Computed values

| crystal | symmetry | method | result | experimental value |
|---|---|---|---|---|
| wurtz-stannite Cu2CdSiS4 | - | r2SCAN+rVV10 | cell volume per atom 18.9 Å3/atom | volume = 19.24 Å³/atom (diffraction) |
| Mn5Si3-type Y5Si3 | - | r²SCAN | spin polarization of the current (negative for minority spin) 0.0 %; lowest intraband plasma frequency over all polarization directions 1.66 eV; max. eigenvalue of the ω_p tensor 1.74 eV; electron mean free path–resistivity product λρ_0 42.5 10⁻¹⁶ Ω m²; best-axis resistivity scaling figure of merit ρ_0 × λ 34.4 10⁻¹⁶ Ω m²; worst-axis ρλ product 48.3 10⁻¹⁶ Ω m² | - |
| CaYPt2 | Fm-3m | r²SCAN | magnetic moment per atom 0.00 Bohr magnetons per atom | - |
| BaSn2P2 | P42mc | r²SCAN | magnetic moment per atom 0.00 Bohr magnetons per atom | - |
| SrCu2O4 | Cmmm | r²SCAN | magnetic moment per atom 0.00 Bohr magnetons per atom | - |
| CaCu2Al3 | P6/mmm | r2SCAN+rVV10 | cell volume per atom 16.8 Å3/atom | - |
| Na2AgSbS3 | P21/m | r²SCAN | cell volume per atom 24.1 Å3/atom | - |
| ordered Na0.25Li0.75I | R-3m | r2SCAN+rVV10 | magnetic moment per atom 0.00 Bohr magnetons per atom | - |